Computed values

We ran r2SCAN on Ni2Pd2Au (P-3m1) and found that its largest atomic moment is 1.06 μB, its magnetisation is 0.00 T, its size of the spin polarisation at Fermi level is 0.00 % and its lead of parallel spins over the best other order is -9 meV per magnetic atom.
We ran r2SCAN on Ba3Cu2O5 (P-1) and found that its largest atomic moment is 0.53 μB, its magnetisation is 0.00 T and its lead of parallel spins over the best other order is -83 meV per magnetic atom.
We ran r2SCAN+rVV10 on Au5Fe2As3 (Pm, #6) (remark: the magnetic order is undecided) and found that its largest atomic moment is 3.10 μB, its magnetisation is 0.14 T, its size of the spin polarisation at Fermi level is 6 % and its lead of parallel spins over the best other order is 4 meV per magnetic atom.
We ran r2SCAN+U on V2MoO5 (P21/c) (remark: the magnetic order is undecided) and found that its largest atomic moment is 1.53 μB, its magnetisation is 0.82 T, its size of the spin polarisation at Fermi level is 100 % and its lead of parallel spins over the best other order is 0.0 meV per magnetic atom.
When NbGdSiN4 (Pna2_1, #33) is calculated with r2SCAN (remark: the magnetic order is undecided), the largest atomic moment is 6.87 μB, the magnetisation is 0.00 T and the lead of parallel spins over the best other order is 0.0 meV per magnetic atom.
When FeGe2 (I4/mcm, #140) is calculated with r2SCAN, the largest atomic moment is 2.08 μB, the magnetisation is 0.00 T, the size of the spin polarisation at Fermi level is 0.00 % and the lead of parallel spins over the best other order is -68 meV per magnetic atom. Experimentally, it has an ordered moment of 1.2 μB (for Fe).
We ran r2SCAN+U+rVV10 on VKSi2O6 (Pnma, #62) and found that its largest atomic moment is 1.41 μB, its magnetisation is 0.00 T and its lead of parallel spins over the best other order is -56 meV per magnetic atom.
We ran PBEsol on PdNi3H (Pm-3m, #221) and found that its largest atomic moment is 0.42 μB, its magnetisation is 0.36 T, its size of the spin polarisation at Fermi level is 73 % and its lead of parallel spins over the best other order is 8 meV per magnetic atom.
When AlCu5Li2Cs4F24 (P2/m, #10) is calculated with r2SCAN+U (remark: the magnetic order is undecided), the largest atomic moment is 1.21 μB, the magnetisation is 0.00 T and the lead of parallel spins over the best other order is -63 meV per magnetic atom.
When HfNi3O5 (Pmma, #51) is calculated with r2SCAN+U, the largest atomic moment is 1.65 μB, the magnetisation is 0.00 T and the lead of parallel spins over the best other order is -109 meV per magnetic atom.
When Cr7Lu2N9 (C2/m, #12) is calculated with HSE06, the largest atomic moment is 2.53 μB, the magnetisation is 0.00 T and the lead of parallel spins over the best other order is -135 meV per magnetic atom.
When Zn4Pd3Co (I4/mmm, #139) is calculated with r2SCAN, the largest atomic moment is 1.76 μB, the magnetisation is 0.00 T, the size of the spin polarisation at Fermi level is 0.00 % and the lead of parallel spins over the best other order is -35 meV per magnetic atom.
When InGdO2 (R-3m, #166) is calculated with r2SCAN, the largest atomic moment is 6.85 μB, the magnetisation is 0.00 T and the lead of parallel spins over the best other order is -5 meV per magnetic atom.
When Mn2Au2Te (Cmcm) is calculated with r2SCAN+rVV10, the largest atomic moment is 4.16 μB, the magnetisation is 0.00 T, the size of the spin polarisation at Fermi level is 0.00 % and the lead of parallel spins over the best other order is -85 meV per magnetic atom.
We ran r2SCAN on InCu3O6 (Ia-3, #206) (remark: the magnetic order is undecided) and found that its largest atomic moment is 0.04 μB, its magnetisation is 0.03 T, its size of the spin polarisation at Fermi level is 47 % and its lead of parallel spins over the best other order is 0.6 meV per magnetic atom.
We ran r2SCAN on Co3Ge (Cmcm, #63) and found that its largest atomic moment is 1.98 μB, its magnetisation is 1.08 T, its size of the spin polarisation at Fermi level is 33 % and its lead of parallel spins over the best other order is 40 meV per magnetic atom.
When Zn3Mn4Hf2C3 (C2/c, #15) is calculated with r2SCAN, the largest atomic moment is 2.63 μB, the magnetisation is 0.00 T, the size of the spin polarisation at Fermi level is 0.00 % and the lead of parallel spins over the best other order is -42 meV per magnetic atom.
When FeBi2O5 (P1, #1) is calculated with r2SCAN+U+rVV10 (remark: the magnetic order is undecided), the largest atomic moment is 3.86 μB, the magnetisation is 0.15 T and the lead of parallel spins over the best other order is -52 meV per magnetic atom.
We ran r2SCAN on Ni3Cr3V (P2_1/m, #11) and found that its largest atomic moment is 2.51 μB, its magnetisation is 0.00 T and its size of the spin polarisation at Fermi level is 0.00 %.
When WMnSiS6 (Pc, #7) is calculated with r2SCAN+rVV10, the largest atomic moment is 2.79 μB, the magnetisation is 0.00 T and the lead of parallel spins over the best other order is -39 meV per magnetic atom.
When VMg2O4 (P2_1/m, #11) is calculated with r2SCAN (remark: the magnetic order is undecided), the largest atomic moment is 0.87 μB, the magnetisation is 0.16 T, the size of the spin polarisation at Fermi level is 100 % and the lead of parallel spins over the best other order is -1 meV per magnetic atom.
When Mn11CoGe4 (Pmm2) is calculated with r2SCAN, the largest atomic moment is 3.74 μB, the magnetisation is 0.94 T, the size of the spin polarisation at Fermi level is 27 % and the lead of parallel spins over the best other order is -78 meV per magnetic atom.
When Fe2CrP3 (Pnma, #62) is calculated with r2SCAN, the largest atomic moment is 1.89 μB, the magnetisation is 0.00 T, the size of the spin polarisation at Fermi level is 0.00 % and the lead of parallel spins over the best other order is -28 meV per magnetic atom.
We ran r2SCAN+rVV10 on Fe3Tl2CsO6 (P2_1, #4) and found that its largest atomic moment is 3.51 μB, its magnetisation is 0.00 T and its lead of parallel spins over the best other order is -417 meV per magnetic atom.